{"compound": "rhombohedral Bi2PS", "space_group": "R-3m", "system": "cell parameters taken from Bi2AsS", "method": "HSE06", "computed Eg [eV]": 0.00}
{"compound": "trigonal SrScZn2Ga2", "space_group": "P-3m1", "system": "cell parameters taken from SrYZn2Ga2", "method": "PBEsol", "DOS near EF (about ±0.2 eV) [states/eV per atom]": 0.438}
{"compound": "triclinic ordered KI1.5Cl0.5", "space_group": "P-1", "method": "MS0", "remark": "doubtful", "me* [m_e]": 0.80}
{"compound": "Ti2Ge", "space_group": "P4/nmm", "method": "LDA", "lowest zone-center optical phonon frequency (negative if imaginary) [cm-1]": 121.7}
{"compound": "InGaPBi", "space_group": "P3m1", "method": "r²SCAN", "lowest zone-center optical phonon frequency (negative if imaginary) [cm-1]": 37.99}
{"compound": "trigonal LiRuF6", "space_group": "P312", "system": "+1% biaxial strain parallel to (11-20)", "method": "r²SCAN", "remark": "without LO-TO splitting", "maximum zone-center phonon frequency (no LO-TO splitting) [cm-1]": 652}
{"compound": "tetragonal ordered Rb0.5Na0.5InSi", "space_group": "P4mm", "method": "PET-MAD-S 1.6 (machine-learned potential)", "G_VRH [GPa]": 12.47, "E_Hill [GPa]": 31.59, "stiffness matrix element C11 [GPa]": 48.12, "stiffness matrix element C12 [GPa]": 22.56, "stiffness matrix element C13 [GPa]": 13.59, "stiffness matrix element C33 [GPa]": 24.08}
{"compound": "cubic HfAuAgZn", "space_group": "F-43m", "system": "cell parameters taken from HfAuCuZn", "method": "HSE06", "lowest zone-center optical phonon frequency (negative if imaginary) [cm-1]": 118.3}
{"compound": "orthorhombic ordered Cs0.5Rb0.5Li2Bi", "space_group": "Pmm2", "method": "PBEsol", "bulk modulus K [GPa]": 15}
{"compound": "tetragonal Zr2Au3", "space_group": "P4/nmm", "method": "MS-PBEl", "DOS near EF (about ±0.2 eV) [states/eV per atom]": 0.416}
{"compound": "SnSi3", "space_group": "Cm", "system": "+1.5% biaxial strain in the (001) plane", "method": "HSE06", "remark": "without LO-TO splitting", "maximum zone-center phonon frequency (no LO-TO splitting) [cm-1]": 484}
{"compound": "Os2N", "space_group": "P63/mmc", "method": "r²SCAN+rVV10", "average volume per atom [Å3/atom]": 11.2}
{"compound": "Sr4N2Se", "space_group": "Cmcm", "method": "r²SCAN", "reciprocal of the direction-averaged inverse hole effective mass [m_e]": 1.104}
{"compound": "trigonal Pd4CuIn", "space_group": "P3m1", "system": "cell parameters taken from Ag4CuIn", "method": "PBEsol", "remark": "doubtful", "largest single-site spin moment (m_max) [μB]": 0.245}
{"compound": "triclinic C2F6O3", "space_group": "P-1", "system": "under 1.5 GPa", "method": "r²SCAN+D3(BJ)", "longest O bond length in the first coordination shell [Å]": 1.428, "relative volume change [%]": -10.46}
{"compound": "FeMn3PtNi4", "space_group": "Imm2", "method": "MACE-MPA-0 (machine-learned potential)", "remark": "not the ground state", "G_VRH [GPa]": 76.59, "E_Hill [GPa]": 193.4, "maximum phonon frequency at Γ (simulation cell) [cm-1]": 236.6, "alloy formation enthalpy from the I4/mmm parent compounds FePt4Ni4 and FeMn4Ni4 [meV atom⁻¹]": -44.03, "Voigt-Reuss-Hill Poisson ratio ν_VRH": 0.263, "polycrystalline longitudinal sound velocity [km s⁻¹]": 4.953}
{"compound": "InAl2PAs2", "space_group": "P3m1", "system": "+2% uniaxial strain along [0001]", "method": "GFN1-xTB (tight binding)", "energy relative to the unstrained structure [meV atom⁻¹]": 2.449, "σ_uniaxial (tensile > 0) [GPa]": 1.750}
{"compound": "rhombohedral K2AuH", "space_group": "R-3m", "method": "WC", "stiffness matrix element C33 [GPa]": 29.11, "stiffness matrix element C44 [GPa]": 11.42, "Voigt-Reuss-Hill Poisson ratio ν_VRH": 0.332, "polycrystalline longitudinal sound velocity [km s⁻¹]": 2.240, "S-wave velocity of the polycrystalline material [km s⁻¹]": 1.123, "elastic Debye temperature θD [K]": 123.5}
{"compound": "cubic TiS2", "system": "+6.75% [110]/[001] shear strain", "method": "BEEF-vdW", "remark": "without LO-TO splitting", "maximum zone-center phonon frequency (no LO-TO splitting) [cm-1]": 375}
{"compound": "ScPdIn2", "space_group": "P4/mmm", "method": "PET-MAD-S 1.6 (machine-learned potential)", "bulk modulus K [GPa]": 82}
{"compound": "tetragonal ordered LiIn0.5Al0.5Se2", "space_group": "I-4", "method": "PBEsol", "average volume per atom [Å3/atom]": 24.3}
{"compound": "L12 FePt3", "space_group": "Pm-3m", "method": "PBEsol", "remark": "not the ground state", "average volume per atom [Å3/atom]": 14.4, "expt.": "volume 14.42 Å³/atom (diffraction)"}
{"compound": "tetragonal Lu5Co4Cu", "space_group": "P4/mmm", "method": "AM05+SOC", "computed Eg [eV]": 0.00}
{"compound": "tetragonal InPO4", "space_group": "I-4", "method": "PBEsol", "remark": "doubtful", "reciprocal of the direction-averaged inverse hole effective mass [m_e]": 4.134}
{"compound": "tetragonal Mg2YAg3", "space_group": "P4/mmm", "method": "HSE12s", "lowest zone-center optical phonon frequency (negative if imaginary) [cm-1]": 67.78}
{"compound": "HfAuAl", "space_group": "F-43m", "method": "SCAN", "reciprocal of the direction-averaged inverse hole effective mass [m_e]": 1.016}
{"compound": "monoclinic ordered AcLuTe1.5S1.5", "space_group": "Cm", "method": "r²SCAN", "me* [m_e]": 0.45}
{"compound": "Na2LaYTe4", "space_group": "P2/m", "method": "DD-RSH-CAM", "computed Eg [eV]": 2.23}
{"compound": "NiAs-type TiSe", "space_group": "P63/mmc", "system": "-2% biaxial strain parallel to (11-20)", "method": "r²SCAN", "lowest zone-center optical phonon frequency (negative if imaginary) [cm-1]": 176.1}
{"compound": "monoclinic ordered Y2Si0.5Ge1.5O7", "space_group": "Pm", "method": "HSE06", "remark": "doubtful: it includes the strain energy of another functional's geometry", "alloy formation enthalpy from the P21/m parent compounds Y2Si2O7 and Y2Ge2O7 [meV atom⁻¹]": 1.942}
{"compound": "tetragonal NbPdGa", "space_group": "I4mm", "method": "PBEsol+DMFT", "maximum dynamically screened moment of a d shell in the paramagnetic state [μB]": 0.086, "largest instantaneous d-shell magnetic moment [μB]": 1.742, "ratio of the quasiparticle effective mass to the band mass": 1.087}
{"compound": "SbGa2Al2N5", "space_group": "R3m", "method": "PBEsol", "remark": "without LO-TO splitting", "maximum zone-center phonon frequency (no LO-TO splitting) [cm-1]": 736}